First-principles data

According to DFT (r2SCAN), IrAu8 (I4/mmm) has a calculated E_g of 0.00 eV.
According to hybrid DFT (HSE06), a neutral vacancy on the sulfur sublattice (site 1 of 5) in Zn6S5Se (Cm) (36 atoms per supercell) has a calculated largest eigenvalue gap in the neighborhood of the Fermi level of 2.485 eV and a calculated energy gap between occupied and unoccupied states of 2.485 eV.
According to EAM (force field), Fe4Pt2Pd2Ni (C2/m) (remark: doubtful: it relaxed to a cell whose proportions differ from the given one's by over 8%) has a bulk modulus B_0 of 181 GPa.
At the DFT (r2SCAN) level, a neutral vacancy on the niobium sublattice in Ti5NbAl2C4 (P3m1) (48 atoms per supercell) shows an electronic density of states near the Fermi level (within about 0.4 eV) of 0.335 states/eV per atom.
At the BEEF-vdW level, a neutral vacancy on the gold sublattice in GdAu2In (Fm-3m) (32 atoms per supercell) shows an electronic density of states near the Fermi level (within about 0.4 eV) of 0.768 states/eV per atom, a spin polarization P close to the Fermi level of -46.71 %, a total magnetic moment per cell of 56.48 μB and a maximum local spin moment of 6.768 μB.
At the DFT (r2SCAN) level, a neutral tungsten antisite on the tantalum site (site 2 of 3) in Ta2NbW3 (Cmmm) (36 atoms per supercell) shows an electronic density of states near the Fermi level (within about 0.4 eV) of 0.668 states/eV per atom.
At the HSEsol level, the CaH2PbO2Br2 (010) surface (Cm) (5.8 Å thick film) shows an IP of 7.07 eV.
At the DFT (r2SCAN) level, body-centered tetragonal indium (remark: doubtful: the k-mesh, or the interpolation on it, may be too coarse) shows a unit-cell edge length a of 3.212 Å and a unit-cell parameter c of 5.090 Å. When it is measured, a = 4.598 Å (tetragonal, 298 K, face-centred cell).
According to DFT (r2SCAN), PtNi5GeSi5 (Pm) has an electronic density of states near the Fermi level (within about 0.4 eV) of 0.266 states/eV per atom.
At the AM05 level, Ba3SrSe3Te (Pmmm) (remark: doubtful: it includes the strain energy of another functional's geometry) shows an energy relative to the composition-weighted average of Ba4Se3Te and Sr4Se3Te in their Pmmm forms of 14.15 meV per atom.
According to r²SCAN+rVV10, a neutral vacancy on the zirconium sublattice in ZrTi2N3 (P-3m1) (48 atoms per supercell) has an electronic density of states near the Fermi level (within about 0.4 eV) of 0.362 states/eV per atom.
At the DFT (PBEsol) level, the PdAu2Sn2 (001) surface (C2/c) (6.6 Å thick film) shows a surface energy of 0.79 J m⁻².
At the rVV10 level, Bi2SSe2 (Cm) shows a calculated E_g of 0.39 eV.
At the r²SCAN+rVV10+SOC level, lead at the gallium position (site 1 of 3) in In3Ga3Al2Sb8 (Cm) (1 in every 9 substituted) (remark: doubtful: it includes the strain energy of another functional's geometry) shows a substitutional energy of 0.99 eV.
According to DFT (PBEsol), lead at the bismuth position in Cs2LiBiCl6 (Fm-3m) (1 in every 4 substituted) has a substitutional energy of 0.93 eV.
At the DFT (PBEsol) level, a neutral lead antisite on the palladium site in TiPdPb (F-43m) (vs. pure elements, 24 atoms/cell) (remark: doubtful) shows a ΔE_f of 4.30 eV.
According to DFT (r2SCAN), triclinic CuWO4 (P-1) (remark: not the ground state) has a maximum local spin moment of 0.705 μB. In the lab, it shows an ordered moment of 0.67 μB (for Cu).
At the DFT (r2SCAN) level, tantalum at the strontium position in perovskite strontium germanate (1 in every 8 substituted) shows a substitutional energy of 3.87 eV.
According to DFT (r2SCAN), silver at the zinc position (next to 4 Mn and 8 Zn) in MnAuZn6 (P4/mmm) (8.33% Ag-doped) has an electronic density of states near the Fermi level (within about 0.4 eV) of 0.291 states/eV per atom, a spin polarization P close to the Fermi level of -22.73 %, a total magnetic moment per cell of 6.881 μB and a maximum local spin moment of 3.587 μB.
According to DFT (r2SCAN), Ti6In2N (P4/mmm) has an electronic density of states near the Fermi level (within about 0.4 eV) of 1.079 states/eV per atom.
According to DFT (PBEsol), Pb2CdSe2Te (Immm) has a lowest Γ-point phonon frequency excluding acoustic modes (imaginary reported as negative) of 35.89 cm^-1.
At the MACE-MPA-0 (machine-learned potential) level, a neutral hydrogen interstitial in TiHf2NbC4 (P2/m) (vs. pure elements, 32 atoms/cell) shows a ΔE_f of 0.84 eV.
According to GAM, gallium at the aluminum position (next to 2 P and 2 Sb) in Al3PAsSb (C2221) (1 in every 12 substituted) has a calculated largest eigenvalue gap in the neighborhood of the Fermi level of 1.401 eV and a calculated energy gap between occupied and unoccupied states of 1.401 eV.
At the DFT (r2SCAN) level, CaCo4Sn6 (I-42m) shows an atomic volume of 18.8 Å^3/atom.